First-principles data

We ran vdW-DF-C09 on Li1 Nb2 O12 Sr4 Ta1 (I4/mmm, #139) (remark: doubtful: it includes the strain energy of another functional's geometry) and found that its formation energy is -3.29 eV/atom. We ran HSE06+BSE on C2 Cl1 N1 O1 (P-1, #2) and found that its binding energy of the lowest direct exciton is 4.127 eV and its energy of the lowest bright exciton is 3.390 eV. Experiment gives unstrained Ni2B (I4/mcm) a band gap of 0 eV (metallic, no gap). When dinickel boride (I4/mcm, #140) (+1% uniaxial strain parallel to [001]) is calculated with HSEsol, the theoretical band gap is 0.00 eV. We ran HSE06+D3 on C7H6Cl4N2O2 (Cc, #9) (under 4 GPa pressure) and found that its lattice constant a is 5.247 Å, its lattice constant b is 16.37 Å, its lattice constant c is 10.87 Å, its density is 2.077 g/cm³, its mean distance to the nearest neighbour is 1.262 Å and its shortest distance from C to its first shell of neighbours is 1.078 Å. We ran DFT (PBEsol) on Mn1 S2 Te1 (R-3m, #166) ((0001) biaxial strain, ε = -2%) (remark: doubtful) and found that its magnetocrystalline anisotropy (positive for an easy axis) is -0.119 meV/atom. We ran CAM-B3LYP on Br2 I2 Ti1 (Cmmm, #65) and found that its theoretical band gap is 4.01 eV. We ran DFT (r2SCAN) on the titanium ruthenium germanide TiRu4Ge3 (I4/mmm, #139) and found that its elastic constant C33 is 423.5 GPa, its elastic constant C44 is 38.49 GPa, its Poisson's ratio (Hill average) is 0.358, its longitudinal speed of sound in a polycrystal is 5.772 km/s, its transverse speed of sound in a polycrystal is 2.712 km/s and its elastic Debye temperature is 379.9 K. We ran DFT (PBEsol) on half-Heusler TiNiGe and found that its electron effective mass is 0.88 m_e. When SnTe2 (Pa-3) (+1.5% biaxial strain in the (111) plane) is calculated with DFT (PBEsol), the energy relative to the unstrained cell is 0.382 meV/atom and the mean in-plane stress, positive in tension is 0.157 GPa. We ran SG4 on N2 S7 (P-1, #2) and found that its hole mass (harmonic mean over directions) is 1.287 m_e. We ran rSCAN on HgCd4S5 (I-4) (remark: doubtful: it includes the strain energy of another functional's geometry) and found that its formation energy is -0.70 eV/atom. When C6H3I2NSe3 (P-1) (-1.5% uniaxial strain along [010]) is calculated with rVV10, the theoretical band gap is 0.23 eV. We ran rev-vdW-DF2 on LaH2Cl (R-3m) and found that its theoretical smallest direct gap is 2.830 eV. We ran SevenNet-0+D3(BJ) (machine-learned potential) on the gallium tin iodide Ga2SnI6 (R3, #146) and found that its lowest optical phonon at the zone centre (negative if imaginary) is 23.61 cm⁻¹. When intermetallic HfIr8 (I4/mmm, #139) is calculated with DFT-LDA, the density of states within about 0.2 eV of the Fermi level is 1.100 states/eV per atom. We ran optB88-vdW on intermetallic Pt5Ga3 (Pbam, #55) and found that its theoretical band gap is 0.00 eV. In the lab, unstrained Cu2ZnSnSe4 (I-42m) shows a volume of 22.93 Å³/atom (diffraction). When kesterite copper zinc tin selenide (I-4, #82) ((110) biaxial strain, ε = +2.25%) is calculated with SG4, the volume is 23.2 Å³/atom. When intermetallic SrPdAl2 (P2_1/m, #11) is calculated with optB88-vdW, the theoretical band gap is 0.00 eV. When Ti8Ir (I4/mmm) (at 4 GPa) is calculated with DFT (r2SCAN), the density of states within about 0.2 eV of the Fermi level is 1.623 states/eV per atom. We ran HSE06+BSE on the magnesium manganese chloride MgMn2Cl6 (C2/m, #12) (remark: not the ground state) and found that its binding energy of the lowest direct exciton is 1.215 eV, its energy of the lowest bright exciton is 5.108 eV and its refractive index at 589 nm with excitons is 1.796. We ran rev-vdW-DF2 on the cadmium tin copper oxide Cd2SnCuO4 (Imm2, #44) and found that its volume is 15.2 Å³/atom. We ran rev-vdW-DF2 on the zinc cadmium tantalum nitride ZnCdTaN3 (Cm, #8) (remark: doubtful: it includes the strain energy of another functional's geometry) and found that its formation energy is -0.45 eV/atom. When intermetallic Nb5Ni2 (I4/mmm, #139) (under 4 GPa pressure) is calculated with DFT (PBEsol), the density of states within about 0.2 eV of the Fermi level is 0.997 states/eV per atom. When Br3 I1 (P-1, #2) (under 3 GPa pressure) is calculated with HSE06+D3 (remark: doubtful), the electron effective mass is 0.28 m_e.